PET-OMAD-S (machine-learned potential) predicts that In6P3As2Sb (P-4m2) (-2.4% uniaxial strain along [110]) has a volume per atom of 27.6 Å^3/atom.

r2SCAN predicts that cubic Au (Fm-3m) has a volume per atom of 17.6 Å^3/atom. Measurements on it find a volume of 16.88 Å³/atom (293 K, diffraction).

PET-MAD-S 1.6 (machine-learned potential) gives cubic Sn2Au (Fm-3m) a volume per atom of 25.5 Å^3/atom. Measurements on Sn2Au (Pbca) find a volume of 23.88 Å³/atom (diffraction).

SevenNet-0 (machine-learned potential) gives monoclinic Al3CuCo2Ru2 (P2/m) (biaxial ε∥ = +1.5%, (001) plane) a volume per atom of 12.9 Å^3/atom.

PET-OMat-S (machine-learned potential) gives orthorhombic MnPt2Fe (Pmmm) a volume per atom of 13.0 Å^3/atom.

SevenNet-0+D3(BJ) (machine-learned potential) gives rhombohedral MoSeTe (R3m) a volume per atom of 22.4 Å^3/atom.

PBEsol gives tetragonal Ag2S (P43212) a volume per atom of 19.2 Å^3/atom. In the lab, Ag2S (P21/c) shows a volume of 18.95 Å³/atom (diffraction).

PBEsol gives cubic In4Sb3P (P-43m) a volume per atom of 32.2 Å^3/atom.

r²SCAN+D3(BJ) gives trigonal GaIn3Se3S (P3m1) (biaxial ε∥ = +1%, (0001) plane) a volume per atom of 27.9 Å^3/atom.

PBEsol predicts that rock-salt RbH (Fm-3m) (biaxial ε∥ = +0.75%, (001) plane) has a volume per atom of 26.1 Å^3/atom. Measurements on unstrained RbH (Fm-3m) find a volume of 27.35 Å³/atom (298 K, diffraction).

MACE-MPA-0 (machine-learned potential) gives Cd3ZnO4 (P-6m2) a volume per atom of 15.2 Å^3/atom.

CHGNet 0.3.0 (machine-learned potential) gives monoclinic TaYO4 (P21) (biaxial ε∥ = +0.5%, (010) plane) a volume per atom of 12.4 Å^3/atom. When unstrained TaYO4 (P2/c) is measured, the volume is 12.25 Å³/atom (diffraction).

SevenNet-l3i5 (machine-learned potential) gives BaTiO3 (Amm2) a volume per atom of 13.6 Å^3/atom. Experimentally, it has a volume of 12.85 Å³/atom (diffraction).

PBE predicts that tetragonal Y2O2Te (I4/mmm) has a volume per atom of 19.4 Å^3/atom.

r2SCAN predicts that tetragonal Ru2CaSrO6 (I-42m) (-1% strain applied along the [100] axis) has a volume per atom of 11.8 Å^3/atom.

PET-OMAD-S (machine-learned potential) gives trigonal MoZrHf2N4 (P3m1) (+0.8% strain applied along the [11-20] axis) a volume per atom of 11.4 Å^3/atom.

PET-OMAD-S (machine-learned potential) gives monoclinic WGeSi (Pm) (biaxial ε∥ = -2%, (001) plane) a volume per atom of 13.7 Å^3/atom.

MACE-MPA-0 (machine-learned potential) predicts that orthorhombic Hf2LaKO6 (Amm2) (initial space group Amm2) has a volume per atom of 14.1 Å^3/atom.

rev-vdW-DF2 gives orthorhombic VMo2WO8 (Pmm2) a volume per atom of 11.3 Å^3/atom.

PBE predicts that T′-La2CuO4 (I4/mmm) has a volume per atom of 14.6 Å^3/atom. Experiment gives La2CuO4 (Cmce) a volume of 13.63 Å³/atom (diffraction).

PBEsol gives cubic Co2NiSi (Fm-3m) a volume per atom of 10.3 Å^3/atom.

LDA gives tetragonal Co2IrTa (P4/mmm) a volume per atom of 12.5 Å^3/atom.

PBE gives hexagonal Pb11GaV12Zr2 (P-6m2) a volume per atom of 19.3 Å^3/atom.

CHGNet 0.3.0 (machine-learned potential) predicts that rhombohedral Ni3CoSi8 (R-3m) (-1% strain applied along the [100] axis) has a volume per atom of 13.1 Å^3/atom.

PBE predicts that InB3P4 (R3m) has a volume per atom of 15.2 Å^3/atom.

PBEsol predicts that trigonal VTaC (P3m1) has a volume per atom of 12.2 Å^3/atom.

PBE gives Tm2Mn21B6 (Fm-3m) a volume per atom of 10.8 Å^3/atom.

PET-OMat-S+D3(BJ) (machine-learned potential) gives tetragonal SiS2 a volume per atom of 21.3 Å^3/atom. Experiment gives it a volume of 21.34 Å³/atom (diffraction).

PBE predicts that rhombohedral CoFe2Mn (R-3m) (-2% strain applied along the [11-20] axis) (remark: doubtful) has a volume per atom of 10.9 Å^3/atom.

rev-vdW-DF2 predicts that monoclinic Sn3MoS8 (Pm) has a volume per atom of 22.2 Å^3/atom.

PBEsol predicts that hexagonal Ru2B3 (P63/mmc) (biaxial ε∥ = -1%, (0001) plane) has a volume per atom of 9.1 Å^3/atom. As measured, unstrained Ru2B3 (P63/mmc) has a volume of 9.36 Å³/atom (diffraction).

MACE-MPA-0 (machine-learned potential) gives MgSiO3 (R3c) (+2.4% biaxial strain in the (0001) plane) a volume per atom of 9.0 Å^3/atom. Experimentally, unstrained MgSiO3 (Pbca) has a volume of 10.39 Å³/atom (diffraction).